Crystal  Space group  Case  Theory  Remark  Result  measured
rock-salt CaSe  Fm3̄m, #225  -  rSCAN  -  effective mass of electrons 0.39 m_0  -
zinc-blende AlAs  F-43m  -  DFT (r2SCAN)  -  hole eff. mass (directional harmonic avg.) 0.268 m_0  -
NbZrC  R3m, #160  -  DFT (r2SCAN)  -  V/N 15.6 A^3/atom  -
BeSO4  I-4  -  DFT-PBEsol  -  lattice constant a 4.528 Å; lattice parameter c 6.931 Å; crystallographic density Dx 2.456 g cm⁻³; mean NN distance 1.505 Å; shortest Be–neighbor distance in the first coordination shell 1.623 Å; longest Be–neighbour distance in the first coordination sphere 1.623 Å  a = 4.49, c = 6.9 Å (diffraction), density = 2.443 g/cm³ (tetragonal)
4H-ZnS  -  -  DFT-PBE  -  V/N 20.2 A^3/atom  volume = 19.81 Å³/atom (4-layer polytype, diffraction)
BeTe  F-43m  +3.6% biaxial strain in the (110) plane  GW (G0W0@PBE)  -  calculated smallest direct gap 4.033 eV  unstrained BeTe (zinc blende, F-43m): smallest direct gap = 4.1 eV (300 K, optical reflection)
BiCsSe₂  R3̄m, #166  cell parameters taken from TlBiSe₂  DFT-PBEsol  -  hole eff. mass (directional harmonic avg.) 0.558 m_0  -
anatase TiO2  I41/amd  +2% biaxial strain in the (001) plane  Buckingham (force field)  -  strain-induced change in total energy 11.54 meV/atom; average in-plane normal stress (+ tensile, − compressive) 7.922 GPa  -
Na3As-type Li₃P  -  +2% equibiaxial strain in (112̄0)  DFT-PBEsol  doubtful  lattice constant a 4.255 Å; lattice parameter c 7.651 Å; mean NN distance 2.485 Å; shortest Li–neighbor distance in the first coordination shell 2.432 Å; longest Li–neighbour distance in the first coordination sphere 2.806 Å  unstrained Li3P (Na3As type, P63/mmc): a = 4.273, c = 7.594 Å
TaTiC2  R-3m  -  PET-OMAD-S (machine-learned potential)  -  VRH shear modulus G 163.4 GPa; Young's modulus (Voigt–Reuss–Hill average) 405.6 GPa; C11 472.8 GPa; C12 139.9 GPa; C13 173.2 GPa; C33 432.5 GPa  -
KTlO2  R-3m  -  PET-OMAD-S (machine-learned potential)  without LO-TO splitting  highest phonon wavenumber at q = 0 (without LO–TO splitting) 412 cm-1  -
SnAgNi₂  Fm3̄m, #225  -  DFT (r2SCAN)  -  V/N 14.3 A^3/atom  -